monoclinic CaP2O6 (C2/m, No. 12) | DFT-LDA | hole mass (harmonic mean over directions): 1.982 m_e
orthorhombic LiPr2O3H (Immm, No. 71) | GGA-PBEsol | volume: 11.1 Å³ per atom
tetragonal LiLuOS (P4/nmm, No. 129), using the LiLaOS cell parameters | HSEsol | computed band gap: 3.47 eV
Ta2GeC (P63/mmc) | PET-OMat-S (machine-learned potential) | lowest optical phonon at the zone centre (negative if imaginary): 65.86 cm⁻¹
tetragonal SrRu2Ge2 (I4/mmm, No. 139) | AM05 | volume: 18.8 Å³ per atom
tetragonal In2SnS (I-42d, No. 122) | r2SCAN+D3(BJ) | formation energy: -0.32 eV per atom
orthorhombic MgCd3S2Se2 (Fmm2, No. 42) | r²SCAN | hole mass (harmonic mean over directions): 0.415 m_e
rhombohedral KGaSSe (R3m, No. 160) | vdW-DF2 | volume: 25.9 Å³ per atom
orthorhombic Ti2Al2CN (Imm2, No. 44) | GGA-PBEsol (remark: without LO-TO splitting) | highest zone-center phonon frequency: 767 cm⁻¹
Ta2Si3C5 (P3m1), -1.5% uniaxial strain along [0001] | SevenNet-l3i5 (machine-learned potential) | volume: 11.9 Å³ per atom
trigonal InGa5As6 (P31m, No. 157), under uniaxial strain of -1.5% in the [11-20] direction | GGA-PBEsol | energy relative to the unstrained cell: 1.745 meV/atom | uniaxial stress, positive in tension: -1.582 GPa
wurtzite BeO | revM11 | computed smallest direct gap: 15.72 eV [experiment: band gap 10.6 eV (wurtzite)]